First-principles data

HfNi4As4 in Pm by r²SCAN+rVV10 -> formation energy per atom -0.40 eV per atom
In2S3 in P6_1, #169 by r²SCAN+rVV10 -> volume per atom 25.7 Å^3/atom; vs measured: In2S3 (R-3c): volume = 21.83 Å³/atom (diffraction)
IrCu2O4 in Fd-3m, #227 by r2SCAN meta-GGA -> calculated Eg 0.00 eV
NiPd4 in R-3m by r2SCAN meta-GGA -> shear modulus G 69 GPa, modulus of elasticity 183 GPa
PtRh2Zr in P4/mmm, #123, (1 1 1) surface plane by r2SCAN meta-GGA -> E_vac − EF 4.66 eV
BaSi2 in P42/nmc by LAK -> crystal density 2.84 g/cm3, energy relative to competing phases 84 meV atom⁻¹; vs measured: BaSi2 (orthorhombic BaSi2 type, Pnma): density = 3.54 g/cm³
Tc2LaNaO6 in Pmc2_1, #26 by HSE06 hybrid DFT -> maximum atomic magnetic moment μ_max 1.50 μ_B, saturation magnetization 0.00 T, FM stabilisation energy against the most favourable competing order -249 meV per magnetic atom
AuAl in Pnma by r2SCAN meta-GGA -> calculated Eg 0.00 eV; vs measured: AuAl (monoclinic B31, P21/m): band gap = 0 eV (metallic, no gap)